- trigonal In3Al3PAs5 in #156, +1.5% isotropic strain within the (0001) plane: PET-OMAD-S (machine-learned potential) volume 25.5 Å³/atom
- SiPBr in Ima2, +1% uniaxial strain along [001]: PET-OMAD-S+D3(BJ) (machine-learned potential) volume 24.1 Å³/atom
- ScGeSbTe4 in I-4m2: PET-MAD-S 1.6 (machine-learned potential) volume 30.5 Å³/atom
- TaTiC2 in P4/mmm, at 10 GPa: PBEsol volume 10.2 Å³/atom
- monoclinic TaCrP8 in #5, +2% isotropic strain within the (001) plane: PBEsol volume 16.3 Å³/atom
- rhombohedral CrF3 in #167: PBE volume 11.6 Å³/atom
- tetragonal Sr2RuZrO6 in #87: PBEsol volume 12.8 Å³/atom
- zinc-blende InP in #216, +0.5% isotropic strain within the (001) plane: PET-OMAD-S+D3(BJ) (machine-learned potential) volume 24.8 Å³/atom; vs expt.: unstrained InP (F-43m): volume 25.27 Å³/atom (diffraction)